Calculated properties

According to r²SCAN, tetragonal AgAu$_{9}$Cu$_{12}$Pd$_{2}$ in P4mm has a modulus of rigidity of 35 GPa and an elastic modulus (E) of 97 GPa.

At the r²SCAN level, trigonal C$_{3}$Hf$_{2}$Nb in P$\bar{3}$m1 shows a modulus of rigidity of 208 GPa and an elastic modulus (E) of 496 GPa.

According to r²SCAN, hexagonal CHf$_{2}$In$_{2}$ in P6$_{3}$/mmc has a modulus of rigidity of 64 GPa and an elastic modulus (E) of 160 GPa.

As measured, Ti0.8Hf0.2N (alloy, Fm-3m) has a Young's modulus of 447 GPa (film, Berkovich nanoindentation). At the r²SCAN level, HfTi4N5 in R-3m shows a modulus of rigidity of 190 GPa and an elastic modulus (E) of 466 GPa.

According to r²SCAN, TiTaNbMo2Tc2 in Pnma has a modulus of rigidity of 120 GPa and an elastic modulus (E) of 308 GPa.

According to r²SCAN, hexagonal Al$_{7}$B$_{12}$Cd$_{3}$ in P$\bar{6}$m2 has a modulus of rigidity of 58 GPa and an elastic modulus (E) of 149 GPa.

According to r²SCAN, monoclinic O$_{8}$Si$_{3}$Sr$_{2}$ in P2$_{1}$/c has a modulus of rigidity of 36 GPa and an elastic modulus (E) of 93 GPa.

At the r2SCAN+rVV10 level, rhombohedral ordered Cu$_{3}$Te$_{1.5}$S$_{0.5}$ in R3c shows a modulus of rigidity of 30 GPa and an elastic modulus (E) of 80 GPa.

According to PBEsol, cubic IrRu$_{6}$Sc$_{4}$Ti$_{4}$W in Fm$\bar{3}$m has a modulus of rigidity of 76 GPa and an elastic modulus (E) of 202 GPa.

According to r²SCAN, cubic AuGaMg in F$\bar{4}$3m has a modulus of rigidity of 22 GPa and an elastic modulus (E) of 60 GPa.

According to r²SCAN, tetragonal ordered NbCuGe$_{0.5}$Si$_{0.5}$ in P4mm has a modulus of rigidity of 95 GPa and an elastic modulus (E) of 244 GPa.

According to r²SCAN, orthorhombic Ca$_{2}$Ge$_{4}$Hf$_{3}$ in Pnma has a modulus of rigidity of 54 GPa and an elastic modulus (E) of 134 GPa.